Within DFT-r2SCAN, BaCuTe2 in P2_1/c, #14 is found to have a formation energy of -1.01 eV per atom. N2O in Pnma was studied in rev-vdW-DF2, where its volume equals 16.0 Å³ per atom. Y2RuGa4Si2 in I4/mmm, #139 was studied in DFT-r2SCAN, where its volume equals 18.9 Å³ per atom. The (100) face of NaIn2Ga in Pnma, #62 was studied in r²SCAN+rVV10, where its work function equals 3.16 eV. CsPaO3 in Pm-3m, #221 (wavelength: 266, thickness: 1000, diameter: 30, bias: 2, gap: G0W0, bands: semilocal) was studied in G0W0 from r²SCAN, with r²SCAN's spin-orbit correction, where its theoretical band gap in the photodiode equals 5.00 eV. Within derived from AMSET without the carriers' screening of phonons (r²SCAN's bands fitted to HSE06's, with spin-orbit coupling), and from the phonons' Boltzmann equation (r²SCAN), BaSr2AlO4F in I4/mcm, #140 is found to have a peak figure of merit with electrons at 600 K for the lattice scaled from 300 K of 0.107. Ra2PrInTe5 in Cmc2_1, #36 was studied in DFT-HSE06 (remark: 4f levels left out), where its theoretical least direct gap equals 1.27 eV. Within DFT-r2SCAN, Fe4Ni5 in P4/mmm, #123 is found to have a magnetic moment of 1.69 μB per atom. β-magnesium pyrophosphate was studied in DFT-HSE06, where its theoretical band gap equals 7.54 eV. Within DFT-r2SCAN, the (210) surface of In5Se8 in F-43m (remark: perhaps lowered by a distortion) is found to have a surface energy of 0.15 J/m². Mn6CoOs in Cmmm, #65 was studied in r²SCAN+DMFT at 600 K with a fixed double counting, paramagnetic, with an assumed rate for phonons, where its resistivity at 600 K by DMFT equals 98 μΩ cm and its paramagnet's Seebeck coefficient at 600 K by DMFT equals 0.0 μV/K. The (20-1) face of Fe8In2Si in C2/m, #12 was studied in DFT-r2SCAN, where its work function equals 4.51 eV. Within DFT-r2SCAN, CaLaGe3 in Cmcm, #63 is found to have a magnetic moment of 0.00 μB per atom. Zn3Al2S6 in R3 was studied in DFT-r2SCAN, where its lattice thermal conductivity in its best direction at 300 K by the Boltzmann equation in r2SCAN equals 11.44 W/(m K). germanium ditelluride in I-42d, #122 was studied in HSEsol, where its magnetic moment equals 0.00 μB per atom. Within HSE06+D3, lithium lead iodide in Cmc2_1, #36 is found to have a theoretical band gap of 3.37 eV. Within r²SCAN+rVV10, AcSb in Fm-3m is found to have a density of 7.46 g/cm³, an energy above competing phases of -331 meV/atom and a cohesive energy of 4.82 eV/atom. CdSb2O6 in P-31m, #162 was studied in DFT-HSE06, where its theoretical band gap equals 3.56 eV. In the lab, CdSb2O6 (P-31m) shows a band gap of 3.48 eV (powder, diffuse reflectance). Ra3Mo2O9 in R-3c, #167 (temperature: 900, bands: hse06, carriers: electrons, doping: 19) was studied in strained cells' stresses (r²SCAN), where its longitudinal modulus, as AMSET was given it equals 109 GPa. Be4WO7 in F-43m, #216 was studied in DFT-HSE06, where its theoretical band gap equals 4.06 eV. Within r²SCAN+D4, Cd(C5H3O2N2)(N3) in P2_1/c, #14 is found to have a lowest optical vibration at Γ of 30 cm⁻¹, a highest vibration at Γ, with the longitudinal shift of 3205 cm⁻¹ and a static permittivity across the layers of 4.47. Within r²SCANh, CBBF in R32, #155 is found to have an electronic permittivity of 2.21, a lowest optical vibration at Γ of 70 cm⁻¹ and a highest vibration at Γ, with the longitudinal shift of 1396 cm⁻¹. Sn2SiS6 in C2/c, #15 was studied in r²SCAN's bands fitted to HSE06's (with spin-orbit coupling), where its band gap of the bands used, in HSE06 with spin-orbit coupling equals 2.74 eV. Rb2AgNbSe4 in Fddd was studied in DD-r²SCANH with spin-orbit coupling, where its excess of the least direct gap over the band gap by DD-r2SCANH equals 0.03 eV. Within DFT-r2SCAN, Y4Pd2InGe4 in C2/m, #12 is found to have a bulk modulus of 95 GPa. Within DFT-r2SCAN, the (0001) surface of CuFeO3 in R-3 is found to have a surface energy of 0.77 J/m². BaSrHfZrO6 in F-43m was studied in DD-RSH-CAM with spin-orbit coupling, where its theoretical excess of the least direct gap over the band gap by DD-RSH-CAM equals 0.00 eV. Sc5GaS4 in I4/m, #87 was studied in DFT-r2SCAN, where its shear modulus equals 64 GPa and its Young's modulus equals 156 GPa. Within r²SCAN+rVV10, AgZnInSe3 in C222_1, #20 is found to have a density of 5.65 g/cm³, an energy above competing phases of 15 meV/atom and a cohesive energy of 3.19 eV/atom. Dy6TlSi2 in Immm, #71 was studied in Meep, on r²SCAN, where its wire-grid extinction ratio at 193 nm equals 15.9 dB and its wire-grid transmittance at 193 nm equals 28 %. scheelite lanthanum niobate was studied in DFT-HSE06, where its theoretical band gap equals 5.88 eV. As measured, LaNbO4 (monoclinic fergusonite, C2/c) has a band gap of 4.35 eV (powder, UV-vis diffuse reflectance). Within the bands' velocities (r²SCAN, with PBEsol's spin-orbit correction), Sc4Bi3Te in Cmmm is found to have a plasma energy in r2SCAN, with any correction for spin-orbit coupling of 3.22 eV.